First-principles data

We ran PBE on SnBi2Te4 (I-4m2) and found that its atomic volume is 35.9 Å3/atom. We ran MS2 on InGaZnO4 (R3m) and found that its theoretical lowest direct bandgap is 1.277 eV. As measured, InGaZnO4 (R-3m) has a band gap of 3.27 eV (powder, optical gap). When PtNi5 (P2/m, No. 10) ([010] axis strained uniaxially by +2.25%) is calculated with MEAM (force field), the strain energy per atom is 4.576 meV/atom and the uniaxial stress (tension positive) is 5.233 GPa. We ran LDA on Mg3Hg5Se2Te6 (Cm, No. 8) (using the Mg3Cd5Se2Te6 cell parameters) and found that its mean nearest-neighbour distance is 2.710 Å and its Hg-site bond length averaged over the 4 nearest neighbours is 2.733 Å. We ran PBEsol on Cd3Zn2S3Se2 (R3m, No. 160) ([1-100] axis strained uniaxially by -1.5%) and found that its theoretical lowest direct bandgap is 0.997 eV. When Mg2ZrTiO6 (P4/mmm, No. 123) is calculated with MACE-MPA-0 (machine-learned potential), the Voigt–Reuss–Hill shear modulus is 65.04 GPa, the E_VRH is 174.0 GPa, the elastic stiffness coefficient c11 is 262.6 GPa, the elastic stiffness coefficient c12 is 173.5 GPa, the elastic stiffness coefficient c13 is 103.2 GPa and the elastic stiffness coefficient c33 is 321.1 GPa. We ran PBE on simple cubic antimony (at p = 3 GPa) and found that its atomic volume is 28.4 Å3/atom. As measured, Sb (Pm-3m) at ambient pressure has a volume of 31.55 Å³/atom (diffraction). We ran PBE on TaMo2Co8Ni (Pmm2, No. 25) and found that its density of states N(E) averaged over approximately EF ± 0.4 eV is 0.858 states/eV per atom, its spin polarisation near the Fermi level is -12.22 % and its largest local spin magnetic moment μ_spin is 0.415 Bohr magnetons. When TlIn3SbBi3 (Amm2, No. 38) (under biaxial strain of +1.5% in the (001) plane) is calculated with r²SCAN (remark: doubtful), the density of states N(E) averaged over approximately EF ± 0.2 eV is 0.321 states/eV per atom. We ran PBEsol on Mn3Fe3Ge2 (P-6m2, No. 187) ([0001] axis strained uniaxially by -3%) and found that its average transverse strain is 0.976 %. When FeGeSi (Fmmm, No. 69) (under biaxial strain of +1.5% in the (001) plane) is calculated with LDA, the density of states N(E) averaged over approximately EF ± 0.4 eV is 0.460 states/eV per atom and the largest local spin magnetic moment μ_spin is 1.275 Bohr magnetons. We ran r²SCAN on zinc silicon nitride (R-3m, No. 166) and found that its me* is 0.42 m₀. When NiFe3O6 (R3, No. 146) is calculated with PBEsol (remark: doubtful), the atomic volume is 8.6 Å3/atom. When Ba2YCu3O8 (P4/mmm) (+2% biaxial strain in the (001) plane, other dimensions held) is calculated with PET-OMat-S (machine-learned potential), the strain energy per atom is 10.33 meV/atom and the avg. in-plane stress (+ = tension) is 6.149 GPa. When Al2NP (R3m) (+2.4% biaxial strain in the (0001) plane) is calculated with PBEsol, the theoretical band gap Eg is 0.00 eV. We ran PBE on chalcopyrite lithium gallium telluride and found that its theoretical lowest direct bandgap is 1.624 eV. As measured, LiGaTe2 (I-42d) has a band gap of 2.41 eV (chalcopyrite, single crystal, 298 K).